Computed values

When Sr2CoTiO6 [P4/mbm] is calculated with DFT-r2SCAN, the calculated band gap is 0.00 eV.

We ran r2SCAN+rVV10 on CsBrCl2 [R-3m] and found that its calculated band gap is 2.66 eV.

When enargite-type Cu3PS4 is calculated with DD-r2SCANH with spin-orbit coupling, the calculated band gap is 2.16 eV.

When monoclinic cesium vanadium arsenide (Cs3VAs2) [C2/c] is calculated with DFT-HSE06, the calculated band gap is 0.00 eV.

When monoclinic strontium nickel iridium oxide (Sr2NiIrO6) [P21/c] is calculated with DFT-PBE, the calculated band gap is 0.25 eV.

We ran GW (G0W0 from r2SCAN) on tetragonal strontium samarium selenide (SrSm2Se4) [I-42d] (remark: 4f levels left out) and found that its calculated band gap is 3.06 eV.

When monoclinic cesium copper titanium sulfide (CsCu3TiS4) [P2] is calculated with DFT-HSE06, the calculated band gap is 2.24 eV.

When tetragonal barium manganese indium oxide (BaMnIn2O5) [I4/mcm] is calculated with DFT-r2SCAN, the calculated band gap is 0.27 eV.

We ran DFT-HSE06 on triclinic barium magnesium tin sulfide (BaMgSn2S6) [P1] and found that its calculated band gap is 3.04 eV.

When monoclinic cobalt manganese fluoride (CoMn2F6) [C2/c] is calculated with r2SCAN+U, the calculated band gap is 3.88 eV.

When hexagonal cesium lithium platinum selenide (CsLiPtSe3) [P63/mmc] is calculated with DFT-HSE06, the calculated band gap is 1.03 eV.

When hexagonal sodium strontium arsenide (NaSrAs) [P-62m] is calculated with HSEsol, the calculated band gap is 1.57 eV.

When K2ReCl4F2 [I4/mmm] is calculated with DFT-r2SCAN, the calculated band gap is 1.62 eV.

We ran DFT-r2SCAN on triclinic Hg6Ge3Se11 [P1] (spin polarization neglected) and found that its calculated band gap is 1.14 eV.

When monoclinic LiBO2 [P21] is calculated with DFT-HSE06, the calculated band gap is 6.99 eV. In the lab, LiBO2 (P21/c) shows an optical gap of 7.56 eV (vacuum-UV transmission cutoff).

When Ruddlesden–Popper Ba3Zr2O7 is calculated with DFT-HSE06, the calculated band gap is 4.71 eV.